First-principles data

We ran rev-vdW-DF2 on WMoSeTeS2 (P3m1) and found that its ΔEf is -0.66 eV atom⁻¹.

When a two-dimensional crystal of HfSSe (R3m) (1-layer) is calculated with SevenNet-l3i5+D3(BJ) (machine-learned potential), the ΔEf is -1.29 eV atom⁻¹.

We ran DFT-PBE on HfZr2TiTe8 (P2/m) (remark: doubtful: it includes the strain energy of another functional's geometry) and found that its ΔEf is -0.79 eV atom⁻¹.

We ran PET-OMat-S (machine-learned potential) on Ti2NbMoSi8 (C222) and found that its ΔEf is -0.54 eV atom⁻¹.

When In4As2PSb (I-4) is calculated with MACE-MPA-0 (machine-learned potential), the ΔEf is -0.20 eV atom⁻¹.

When AlGa2N3 (P-3m1) is calculated with DFT-r2SCAN (remark: doubtful: it includes the strain energy of another functional's geometry), the ΔEf is -0.59 eV atom⁻¹.

We ran DFT (LDA) on BiSbS3 (R3m) and found that its ΔEf is -0.43 eV atom⁻¹.

We ran rVV10 on FeB-type titanium monosilicide (remark: doubtful: it includes the strain energy of another functional's geometry) and found that its ΔEf is -0.66 eV atom⁻¹. In the lab, it shows a formation enthalpy of -143 kJ/mol (mass spectrometry).

We ran MACE-MPA-0 (machine-learned potential) on HfCoNiSi2 (C2/m) and found that its ΔEf is -0.76 eV atom⁻¹.

We ran DFT-PBEsol on Cd2AsI (R3m) and found that its ΔEf is -0.26 eV atom⁻¹.

When Hf3Zr3N4 (Cm) is calculated with LAK (remark: doubtful: it includes the strain energy of another functional's geometry), the ΔEf is -1.42 eV atom⁻¹.

We ran DFT-PBEsol on germanium(IV) oxide (GeO2) (P63/mmc) (remark: doubtful: it includes the strain energy of another functional's geometry) and found that its ΔEf is -1.56 eV atom⁻¹. Experimentally, GeO2 (hexagonal, P3121) has a formation enthalpy of -132.58 kcal/mol (298 K, fluorine bomb calorimetry).

We ran DFT-r2SCAN on LaCuPt4 (Cmmm) and found that its ΔEf is -0.79 eV atom⁻¹.

When GaAlN2 (P4/mmm) is calculated with DFT-PBEsol, the ΔEf is -0.73 eV atom⁻¹.

When a two-dimensional crystal of 3R-niobium(IV) sulfide (1-layer) is calculated with rev-vdW-DF2, the ΔEf is -1.14 eV atom⁻¹.

When Y6TaNbO14 (C2/m) is calculated with DFT-PBEsol (remark: doubtful: it includes the strain energy of another functional's geometry), the ΔEf is -3.46 eV atom⁻¹.

We ran PET-OMAD-S (machine-learned potential) on Mg6SeS2Te3 (P-62m) and found that its ΔEf is -1.05 eV atom⁻¹.

We ran DFT-PBE on Nb4AlTe8 (F-43m) and found that its ΔEf is -0.43 eV atom⁻¹.

When BiSeBr (Pnma) is calculated with DFT-r2SCAN, the ΔEf is -0.69 eV atom⁻¹.

We ran DFT-PBEsol on orthorhombic platinum monosilicide (remark: doubtful: it includes the strain energy of another functional's geometry) and found that its ΔEf is -0.71 eV atom⁻¹. When it is measured, the formation enthalpy is -120 kJ/mol, or -0.62 eV/atom (298.15 K).

When Ga2Al3P3As2 (Imm2) is calculated with DFT (LDA) (remark: doubtful: it includes the strain energy of another functional's geometry), the ΔEf is -0.48 eV atom⁻¹.

We ran DFT-PBE on WMo2S3Se3 (Cm) (remark: doubtful: it includes the strain energy of another functional's geometry) and found that its ΔEf is -0.75 eV atom⁻¹.

We ran DFT-r2SCAN on SrCaSn2O6 (Fm-3m) (remark: doubtful: it includes the strain energy of another functional's geometry) and found that its ΔEf is -2.38 eV atom⁻¹.

When PtLiAgH2 (C2/c) is calculated with PET-OMat-S (machine-learned potential), the ΔEf is -0.21 eV atom⁻¹.